Simulation summary

DFT-r2SCAN gives YPtSi (space group I41md) a volume of 20.0 Å3/atom.

DFT-r2SCAN predicts that Ba2Cu6GaSi (space group R-3m) has a volume of 19.4 Å3/atom.

r²SCAN+U gives monoclinic Br2I4K2U (space group C2/m, No. 12) a volume of 43.0 Å3/atom.

DFT-r2SCAN predicts that monoclinic Au2Sn2Sr (space group C2/m, No. 12) has a volume of 25.5 Å3/atom.

DFT-r2SCAN gives tetragonal Ag2LaSi2 (space group I4/mmm, No. 139) a volume of 19.8 Å3/atom. Measurements on Ag2LaSi2 (I4/mmm) find a volume of 19.63 Å³/atom (diffraction).

DFT-r2SCAN gives orthorhombic O4PuSr2 (space group Pbam, No. 55) a volume of 16.1 Å3/atom.

DFT-r2SCAN predicts that Zn2GaAl6 (space group C2/m) has a volume of 16.4 Å3/atom.

DFT-r2SCAN gives tetragonal ordered In0.4Ga0.4Al0.2 (space group P4/mbm, No. 127) a volume of 21.5 Å3/atom.

DFT-r2SCAN predicts that monoclinic Au3GeLa (space group Cm, No. 8) has a volume of 21.7 Å3/atom.

DFT-r2SCAN gives rhombohedral CdF12Mg3Rb2 (space group R-3m, No. 166) a volume of 15.6 Å3/atom.

r²SCAN+U gives monoclinic F6GaNiPd (space group C2/c, No. 15) a volume of 13.3 Å3/atom.

r²SCAN+rVV10 predicts that DyTmH2Cl4 (space group P-6m2) has a volume of 18.9 Å3/atom.

DFT-r2SCAN predicts that orthorhombic Al8Y3Zn3 (space group Immm, No. 71) has a volume of 18.7 Å3/atom.

r²SCAN+rVV10 predicts that trigonal Br6CaCsPu (space group P-31c, No. 163) has a volume of 40.8 Å3/atom.

r²SCAN+U gives orthorhombic CuMo3O10·H2O (space group Pnma, No. 62) a volume of 12.3 Å3/atom.

DFT-r2SCAN predicts that tetragonal Ca2Zn (space group I4/mmm, No. 139) has a volume of 30.2 Å3/atom.